Simulation summary

As measured, unstrained VN (Fm-3m) has a volume of 8.82 Å³/atom (293 K, diffraction). According to PET-OMat-S (machine-learned potential), VN (P63/mmc) (biaxially strained by -1% in the (0001) plane) has an atomic volume of 8.6 Å³ per atom.
According to MACE-MPA-0 (machine-learned potential), cubic BaZrO3 (Pm-3m) (-2.4% uniaxial strain along [001]) has a total energy per atom referenced to zero strain of 7.520 meV atom⁻¹ and a uniaxial stress (tension positive) of -6.727 GPa.